Formula & Space group & System & Method & Remark & Result & experiment \\
\hline
rhombohedral ordered SnS$_{0.2}$Te$_{0.8}$ & R-3m, No. 166 & - & AK13 & - & theoretical band-gap energy 0.23 eV & - \\
orthorhombic CrNiSi & Pnma, No. 62 & spins parallel & DFT (PBEsol) & - & lattice constant a 5.673 Å; lattice constant b 3.580 Å; lattice parameter c 6.814 Å; mass density 6.661 g/cc; average distance from each atom to its closest neighbor 2.306 Å & CrNiSi (Pnma): a = 5.667, b = 3.613, c = 6.887 Å (powder, Guinier X-ray diffraction, on the paper's own axes) \\
Cs3MoO3H3 & R3 & +2% uniaxial strain along [1-100] & hybrid DFT (HSE06) & doubtful: the cell's symmetry or starting geometry may have kept it from a lower structure & m$_{e}$* 0.98 mₑ & - \\
rhombohedral MnPb$_{3}$S$_{2}$Te$_{2}$ & R-3m, No. 166 & - & DFT (r2SCAN) & - & magnetic moment 0.62 μ_B/atom & - \\
tetragonal NaAuC$_{2}$ & P4/mmm, No. 123 & +1% biaxial strain in the (001) plane & hybrid DFT (HSE06) & - & lattice constant a 3.831 Å; lattice parameter c 5.208 Å; mass density 5.299 g/cc; average distance from each atom to its closest neighbor 1.809 Å; smallest first-neighbour distance of gold 1.987 Å; distance from Au to its farthest first-shell neighbor 1.987 Å & - \\
rhombohedral Ga$_{4}$BP$_{5}$ & R3m, No. 160 & - & hybrid DFT (HSE06) & - & volume 18.6 Å³/atom & - \\
calcite-type AlBO$_{3}$ & - & - & DFT (PBEsol) & - & theoretical band-gap energy 5.76 eV & - \\
Zr2InN & P63/mmc & -0.5% uniaxial strain along [0001] & hybrid DFT (HSE06) & - & density of states N(E) averaged over approximately E$_{F}$ ± 0.2 eV 0.343 states/eV per atom; strain energy E$_{s}$ 0.155 meV atom⁻¹; σ (uniaxial, tension positive) -0.833 GPa & - \\
Rh2Pd2SbAs & P4mm & -2% uniaxial strain along [110] & DFT (r2SCAN) & - & lattice constant a 3.917 Å; lattice parameter c 6.433 Å; mass density 10.36 g/cc; average distance from each atom to its closest neighbor 2.475 Å; smallest first-neighbour distance of palladium 2.456 Å; distance from Pd to its farthest first-shell neighbor 2.920 Å & - \\
Sc3AuIn2 & P4/mmm & - & hybrid DFT (HSE06) & doubtful: it includes the strain energy of another functional's geometry & formation energy -0.61 eV/atom & - \\
orthorhombic RhNiPt$_{2}$Al$_{4}$ & Imm2, No. 44 & -2.4% uniaxial strain along [010] & SG4 & - & density of states N(E) averaged over approximately E$_{F}$ ± 0.4 eV 0.428 states/eV per atom & - \\
trigonal Y$_{2}$CuInO$_{5}$ & P3m1, No. 156 & - & rev-vdW-DF2 & - & reflectance R at λ = 589 nm 15.78 %; optical constant n at 589 nm 2.246; imaginary part of the refractive index at 589 nm 0.361; optical constant n at 193 nm 2.481; imaginary part of the refractive index at 193 nm 1.028 & - \\
monoclinic AlBN$_{2}$ & C2/m, No. 12 & - & r2SCAN+rVV10 & - & volume 10.9 Å³/atom & - \\
orthorhombic MnPd$_{5}$Ni$_{6}$ & Pmm2, No. 25 & - & DFT (PBEsol) & - & volume 12.5 Å³/atom & - \\
monoclinic Fe$_{2}$Co$_{2}$Cu$_{5}$Au$_{3}$ & Cm, No. 8 & - & DFT (PBEsol) & - & formation energy 0.12 eV/atom & - \\
monoclinic ordered In$_{0.5}$Al$_{0.5}$As$_{0.5}$Sb$_{0.5}$ & P2$_{1}$/m, No. 11 & - & mBEEF & doubtful: it includes the strain energy of another functional's geometry & formation energy -0.08 eV/atom & - \\
orthorhombic Fe$_{3}$CoPt$_{4}$Ni$_{4}$ & Pmm2, No. 25 & +1.8% shear strain between [001] and [100] & EAM (force field) & - & strain energy E$_{s}$ 1.128 meV atom⁻¹; stress in shear 1.673 GPa & - \\
tetragonal BaMnSb$_{2}$ & P4/nmm, No. 129 & - & hybrid DFT (HSE06) & - & magnetic moment 0.00 μ_B/atom & - \\
rhombohedral ZnHfO$_{3}$ & R3c, No. 161 & - & r2SCAN0 & - & volume 11.3 Å³/atom & - \\
Ruddlesden-Popper Sr$_{2}$HfO$_{4}$ & - & - & DFT (r2SCAN) & - & volume 15.2 Å³/atom & - \\
tetragonal CrAl$_{3}$ & I4/mmm, No. 139 & -1% uniaxial strain along [001] & DFT (r2SCAN) & not the ground state & magnetic moment 0.65 μ_B/atom & - \\
rhombohedral ordered Y$_{2}$Hf$_{0.5}$Ti$_{1.5}$O$_{7}$ & R-3m, No. 166 & - & DFT (r2SCAN) & - & volume 12.0 Å³/atom & - \\
rhombohedral InCoS$_{2}$ & R-3m, No. 166 & - & DFT (r2SCAN) & - & bulk elastic modulus 74 GPa & - \\
HfZr3Ni2Ge2Si2 & Cm & - & DFT (r2SCAN) & - & density of states N(E) averaged over approximately E$_{F}$ ± 0.2 eV 0.544 states/eV per atom & - \\
monoclinic ordered Ba$_{0.5}$Sr$_{0.5}$Nb$_{2}$O$_{6}$ & P2/m, No. 10 & - & DFT (r2SCAN) & - & lattice constant a 6.027 Å; lattice constant b 3.874 Å; lattice parameter c 10.50 Å; mass density 5.343 g/cc; average distance from each atom to its closest neighbor 1.985 Å; angle between the a and c axes of the conventional cell 90.68 ° & - \\
monoclinic ordered In$_{0.3}$Ga$_{0.1}$Al$_{0.6}$As$_{0.6}$Sb$_{0.4}$ & C2, No. 5 & -1% uniaxial strain along [100] & GLLB-SC & - & theoretical band-gap energy 1.37 eV & - \\
W2VSe6 & C2/m & - & hybrid DFT (HSE06) & - & theoretical band-gap energy 0.00 eV & - \\
Ti3Au & P4/mmm & - & DFT (PBEsol) & - & density of states N(E) averaged over approximately E$_{F}$ ± 0.2 eV 1.015 states/eV per atom; average v$_{F}$ 1.995 10⁵ m/s & - \\
orthorhombic Mn$_{3}$NiAl$_{4}$ & Fmmm, No. 69 & - & PET-OMat-S (machine-learned potential) & - & formation energy -0.36 eV/atom & - \\
KDyTe2 & R-3m & - & DFT-LDA & - & magnetic moment 1.24 μ_B/atom & - \\
rhombohedral CuGaSi$_{2}$O$_{6}$ & R3, No. 146 & -2% biaxial strain in the (0001) plane & BLYP & - & volume 9.4 Å³/atom & - \\
Cs3KRb2O6 & Imm2 & - & DFT (PBEsol) & - & m$_{e}$* 0.60 mₑ & - \\